crystal, symmetry, system, theory, result, lab value
C2H8FN4O4P, Cc, -2.4% uniaxial deformation along [001], HSE06+D3, computed minimum direct band gap 6.694 eV; strain energy per atom 0.526 meV/atom; σ_uniaxial (tensile > 0) -0.424 GPa, -
Sc2GeO5, C2/c, -1% uniaxial strain along [010], WC, computed minimum direct band gap 4.291 eV, -
Al4P3As, R3m, -, GW (G0W0@r2SCAN), computed minimum direct band gap 3.129 eV, -
SrGaSiH, P3m1, under biaxial strain of +2.4% in the (10-10) plane, GW (G0W0@HSE06), computed minimum direct band gap 1.726 eV, -
SrMgS2O8, R-3, -, TASK, computed minimum direct band gap 9.144 eV, -
Pb2HgO2Cl2, C2/m, under biaxial strain of +1.2% in the (010) plane, r2SCAN+rVV10, computed minimum direct band gap 2.877 eV, -
K2AuCuTe2, C2/m, -, PBE0-1/3, computed minimum direct band gap 3.417 eV; median of the energy distribution of optical transitions 6.217 eV, -
C3S2, Cmce, -, rev-vdW-DF2, computed minimum direct band gap 1.774 eV, -
Al4CO4, Cmc2_1, "under uniaxial strain of +1.5% in the [001] direction, other dimensions fixed", HSE06@PBE, computed minimum direct band gap 5.171 eV, -
ZrO2, I4_1/amd, constrained to the PbO2 lattice, r2SCAN+rVV10, computed minimum direct band gap 4.188 eV, "unstrained ZrO2 (monoclinic, P21/c): smallest direct gap 5.3 eV (electron energy loss spectroscopy)"
Hg2Zn2STe3, R3m, -, DFT-HSE06, computed minimum direct band gap 0.407 eV, -
C16H30Si2, P-1, pressurized to 1.5 GPa, sX-LDA, computed minimum direct band gap 4.409 eV, -
YOI, R-3m, -2.4% biaxial strain in the (0001) plane, r2SCAN+rVV10, computed minimum direct band gap 2.551 eV, -
HfS2Br2, C2/m, under biaxial strain of +3% in the (001) plane, HSE06+D3, computed minimum direct band gap 2.595 eV; mean biaxial stress (tension positive) 2.482 GPa, -
Ba3SrGe2O8, Amm2, -, DFT-HSE06, computed minimum direct band gap 4.429 eV, -
rhombohedral S, R-3, pressurized to 4 GPa, DFT-r2SCAN, computed minimum direct band gap 2.100 eV, -